- Al₄GaP₅ (I-4m2, no. 119), +1% biaxial strain in the (001) plane: PBE V/N 21 Å³ per atom
- N₂ScY (P3m1, no. 156): PBEsol V/N 15 Å³ per atom
- AlAsInSb (Pmm2, no. 25), +3% biaxial strain in the (100) plane: PBE V/N 31 Å³ per atom
- cadmium metastannate (C2/m, no. 12), -2.4% biaxial strain in the (001) plane: PBEsol V/N 14 Å³ per atom
- Co₁₁Rh (Pmm2, no. 25), +4.5% biaxial strain in the (100) plane: MACE-MPA-0 (machine-learned potential) V/N 12 Å³ per atom
- O₆RuSr₂Zr (I4/m, no. 87): PBEsol V/N 13 Å³ per atom
- Mg₆N₂PSb (P4/mmm, no. 123), -2.4% uniaxial strain along [110]: SevenNet-0 (machine-learned potential) V/N 16 Å³ per atom
- Cr₂FeMn (P4/mmm, no. 123): PBE (remark: doubtful) V/N 11 Å³ per atom
- lonsdaleite (carbon): PBEsol V/N 6 Å³ per atom [measured: volume = 5.56 Å³/atom (diffraction)]
- InN₂Y (R-3m, no. 166): LDA V/N 13 Å³ per atom
- GaIn₃Se₄ (P3m1, no. 156), +1.5% uniaxial strain along [1-100]: PBE+D3(BJ) V/N 28 Å³ per atom
- BiNaO₂ (P4mm, no. 99): SevenNet-l3i5 (machine-learned potential) (remark: doubtful: it relaxed to a cell whose proportions differ from the given one's by over 8%) V/N 17 Å³ per atom [measured: BiNaO2 (C2/c): volume = 15.60 Å³/atom (diffraction)]